crystal  space group  system  expt.  functional  computed bandgap [eV]
WO₃  Amm2, No. 38  -  WO3 (P21/c): band gap 2.68 eV (bulk)  DFT-HSE06  2.7
SnThSe  I4/mmm, No. 139  -  -  DFT-PBEsol  0.0
Ca2NiRhH5  P4/mmm  -  -  DFT-PBEsol  0.0
VCsO₃  Pbcm, No. 57  -  optical gap 3.4 eV (absorption edge, approximate)  G0W0 with spin-orbit coupling  5.6
ZnCuZr₂  Fm-3m, No. 225  -  -  DFT-PBEsol  0.0
GeTe₂  I-42d, No. 122  -  GeTe2 (amorphous): optical gap 0.85 eV (film, as-deposited by vacuum evaporation, Tauc plot)  DFT-HSE06  0.8
BaB₂Se₄  Cccm, No. 66  -  -  DFT-HSE06  2.6
KLiSe  P63/mmc  -  -  DFT-HSE06  3.4
K2TiTe2Se  Cmc21  -  -  r2SCAN+rVV10  1.0
IrPtBa₂N₂  P4/mmm, No. 123  -  -  DFT-PBEsol  0.0
BeZnSi₂O₆  R-3, No. 148  -  -  DFT-HSE06  6.1
CsAlSe2  C2/c  -  -  r2SCAN+rVV10  3.4
Sr₂NI  R-3m, No. 166  -  -  r2SCAN+rVV10  2.2
HgF₂·2H₂O  C2/m, No. 12  -  -  DFT-HSE06  4.3
Sc₂HgS₄  Fd-3m, No. 227  -  -  DFT-HSE06  1.1
SrLu2Po4  P2/m  -  -  DFT-HSE06  1.1
SnTiBa₂O₆  Fm-3m, No. 225  -  -  DFT-HSE06  4.6
CaBrCl  Pmn2₁, No. 31  -  -  DD-r2SCANH with spin-orbit coupling  7.8
BiAgSr₂Se₄  Cmmm, No. 65  -  -  DFT-HSE06  1.1
Rb2PtH3I3  P31m  -  -  an optimally tuned hybrid with spin-orbit coupling  5.2
Sn₂Rb₂O₃  Pmmn, No. 59  -  -  DFT-HSE06  1.9
Y₂GeCl₂  R-3m, No. 166  -  -  DFT-HSE06  0.5
Ti₂N₂IBr  Cmcm, No. 63  -  -  r2SCAN+D4  0.2
Rh₂MgAs  Fm-3m, No. 225  -  -  DFT-r2SCAN  0.0
AgNO₂  Imm2, No. 44  -  -  HSE06+D3  3.2
Cu₂Ag₂BaS₃  Cmcm, No. 63  -  -  DFT-HSE06  2.0
IrB  P6₃/mmc, No. 194  -  -  DFT-r2SCAN  0.0
TaSbO₄  C2/c, No. 15  -  TaSbO4 (Pna21): band gap 3.7 eV (powder, diffuse reflectance)  DFT-HSE06  3.5
cubic ZrBaO₃  Pm-3m, No. 221  start: HSE06  band gap 5.0 eV (perovskite, powder, optical spectroscopy)  GW (G0W0@HSE06)  5.5
TiLi₂H₆  P-62m, No. 189  -  -  DFT-HSE06  3.6
MgSb2O4  P42/mbc  -  -  DD-r2SCANH with spin-orbit coupling  4.2
RuNaAs  P4/nmm, No. 129  -  -  DFT-PBE  0.0